At the rVV10 level, TaSi₃C₂Ge₂ (space group P3m1, #156) shows an enthalpy of formation of 0.2 eV/atom.
According to r2SCAN meta-GGA, HgZnSe2 (space group P3m1) (+2% biaxial strain in the (0001) plane) has a length of lattice vector a of 4.253 Å, a c-axis length of 34.12 Å, a crystal density of 6.585 g/cm^3, a mean nearest-neighbor separation of 2.541 Å, a shortest Se nearest-neighbour distance of 2.446 Å and a first-shell Se bond distance (max.) of 2.663 Å.
At the SCAN level, PbRu₂SnO₆ (space group P4/mmm, #123) (under an applied pressure of 8 GPa) shows a calculated Eg of 0.0 eV.
At the DFT (PBEsol) level, Al3NiN (space group Pm-3m) (remark: doubtful) shows a N(E) within ~0.2 eV of EF of 0.263 states/eV per atom.
According to DFT (PBE), CdCo₆Ge₆ (space group P6/mmm, #191) has a volume of 13 Å³ per atom.
As measured, unstrained ZnGa2Se4 (defect chalcopyrite, I-4) has a band gap of 2.2 eV (298 K, approximate). According to HSE06@PBE, zinc selenogallate (space group I4̄, #82) (fixed CdGa₂Se₄ cell) has a calculated lowest direct bandgap of 2.025 eV.
According to MEAM (force field), 15R-carborundum (space group R3m, #160) (under biaxial strain of +1% in the (0001) plane) has a strain energy Es of 3.843 meV/atom and an average of the two in-plane principal stresses (tension taken as positive) of 5.879 GPa.
According to PBE+D3(BJ), Al2B2N3As (space group P3m1) (on the lattice of Al2B2N3P) has a mean nearest-neighbor separation of 1.804 Å and an average nearest-neighbor distance at the 3-coordinate As site of 2.342 Å.
According to MACE-MPA-0 (machine-learned potential), Cu₈ZnCdO₁₀ (space group R3̄m, #166) has a lowest optical phonon frequency at Γ (imaginary shown as negative) of -178.6 cm⁻¹.
According to MACE-MPA-0 (machine-learned potential), MgCdZn2O4 (space group Cm) has an enthalpy of formation of -1.7 eV/atom.
According to rev-vdW-DF2, PbGeSSe (space group Pm, #6) has an enthalpy of formation of -0.4 eV/atom.
According to HSE06 hybrid DFT, Al3P2As (space group P3m1) has a calculated Eg of 2.1 eV.
At the MACE-MPA-0 (machine-learned potential) level, Nb₃CO₂ (space group P3̄m1, #164) shows a stiffness matrix element C11 of 272.3 GPa, a stiffness matrix element C12 of 175.7 GPa, a stiffness matrix element C13 of 179.2 GPa, a stiffness matrix element C33 of 243.3 GPa and a stiffness matrix element C44 of -92.63 GPa.
At the PET-OMat-S (machine-learned potential) level, Cd2SeTe (space group P3m1) shows a lowest optical phonon frequency at Γ (imaginary shown as negative) of 31.52 cm⁻¹.
According to DFT (PBEsol), Y₂Sc₃N₅ (space group C2/m, #12) (under biaxial strain of +1% in the (100) plane) has a strain energy Es of 3.085 meV/atom and an average of the two in-plane principal stresses (tension taken as positive) of 4.085 GPa.
Experiment gives YPtIn (P-62m) a band gap of 0 eV (a metal, no gap). At the WC level, YPtIn (space group P6̄2m, #189) shows a calculated Eg of 0.0 eV.